| Formula | Symmetry | System | experiment | Method | Result |
|---|---|---|---|---|---|
| orthorhombic GaAgSeTe | Fmmm, #69 | - | - | PBE | density 6.423 g cm⁻³; avg. NN distance rNN 2.676 angstrom; length of lattice vector a 6.458 angstrom; lattice parameter b 10.10 angstrom; c-axis length 12.18 angstrom; ⟨dNN⟩ (Ag site, 10-fold coordination) 3.302 angstrom |
| trigonal Zn₅Hg₃S₈ | P3m1, #156 | +2% (0001) biaxial strain | - | Stillinger-Weber (force field) | strain energy Es 7.426 meV/atom; mean biaxial stress (tension positive) 2.729 GPa |
| PtS2 | - | sheet | - | WC | electron affinity (EA) 4.6 eV |
| tetragonal YSc₂N₃ | I4/mmm, #139 | +1.6% (001) biaxial strain | - | PET-OMat-S (machine-learned potential) | strain energy Es 7.222 meV/atom; mean biaxial stress (tension positive) 5.487 GPa |
| monoclinic Al₂Te₃ | Cc, #9 | - | Al2Te3 (phase not stated): band gap = 2.4 eV | GW (G₀W₀@PBE) | calculated energy band gap 2.0 eV |
| tetragonal SnZn₄SiO₈ | I4̄, #82 | - | - | rigid-ion Morse (force field) | modulus of rigidity (Hill average) 33.05 GPa; VRH-averaged elastic modulus E 90.87 GPa; second-order elastic constant C11 139.2 GPa; second-order elastic constant C12 100.2 GPa; second-order elastic constant C13 115.2 GPa; second-order elastic constant C33 163.9 GPa |
| YScTa2O8 | P2 | +1% biaxial strain in the (001) plane | - | LDA | effective mass of electrons 1.78 m₀ |
| orthorhombic Sn₂ZrBa₃O₉ | Cmmm, #65 | - | - | rigid-ion Morse (force field) | modulus of rigidity (Hill average) 95.99 GPa; VRH-averaged elastic modulus E 240.5 GPa; Hill-averaged Poisson ratio 0.253; polycrystalline longitudinal sound velocity 6.505 km/s; transverse acoustic velocity vT in polycrystalline form 3.743 km/s; Debye characteristic temperature from elastic data 509.9 K |
| monoclinic GaInN₂ | Cm, #8 | uniaxial strain ε = -1.5% along [010] | - | PBEsol | length of lattice vector a 22.71 angstrom; lattice parameter b 3.299 angstrom; c-axis length 5.863 angstrom; density 6.652 g cm⁻³; avg. NN distance rNN 1.999 angstrom; shortest N–neighbor distance in the first coordination shell 1.915 angstrom |
| cuprite Cu₂O | - | - | band gap = 2.17 eV (300 K, direct) | GW (G₀W₀@PBE) | calculated energy band gap 1.0 eV |
| TiNbWN3 | P3m1 | - | - | SevenNet-0 (machine-learned potential) | incompressibility 298 GPa |
| TaCo2Al | P4/mmm | - | - | SevenNet-0 (machine-learned potential) | modulus of rigidity (Hill average) 36.84 GPa; VRH-averaged elastic modulus E 103.7 GPa; second-order elastic constant C11 222.5 GPa; second-order elastic constant C12 157.2 GPa; second-order elastic constant C13 171.0 GPa; second-order elastic constant C33 240.7 GPa |
| HfWCSi | R3m | - | - | PBEsol | length of lattice vector a 3.194 angstrom; c-axis length 19.01 angstrom; density 11.93 g cm⁻³; avg. NN distance rNN 2.279 angstrom |
| tetragonal TiZrHf₂S₈ | P4̄2m, #111 | at 2.5 GPa | - | LDA | calculated energy band gap 0.5 eV |
| In3AlP4 | Amm2 | -2% uniaxial strain along [010] | - | PBE | first-shell Al bond distance (max.) 2.456 angstrom; average Poisson strain 0.526 % |
| orthorhombic Zn₂CdMg₂Se₅ | Imm2, #44 | - | - | PBEsol | lowest optical-branch frequency at the BZ center (negative for an imaginary mode) 38.52 cm⁻¹; average high-frequency dielectric constant 6.245; static refractive index n(0) averaged over directions 2.499 |
| monoclinic Ni₂NbSc | Pm, #6 | - | - | PBEsol | volume per atom 15 Å³ per atom |
| trigonal Ga₅InP₃As₃ | P3m1, #156 | - | - | r2SCAN | calculated energy band gap 1.2 eV |
| face-centered cubic Au | - | - | volume = 16.88 Å³/atom (293 K, diffraction) | LDA | volume per atom 17 Å³ per atom |
| HfVS4 | P-3m1 | +1% biaxial strain in the (0001) plane | - | PBE+D3(BJ) | strain perpendicular to the (0001) plane -0.506 % |
| GeNiSi | F-43m | - | - | PBE | formation energy from the elements -0.2 eV/atom |
| rhombohedral NbVCB | R3m, #160 | - | - | PET-OMAD-S (machine-learned potential) | volume per atom 10 Å³ per atom |
| CdCO | I212121 | +3% biaxial strain in the (001) plane | - | PBEsol | strain perpendicular to the (001) plane -2.474 % |
| monoclinic FeLiS₂O₈ | C2/m, #12 | -0.75% (100) biaxial strain | - | PBEsol | net magnetization 0.4 Bohr magnetons per atom |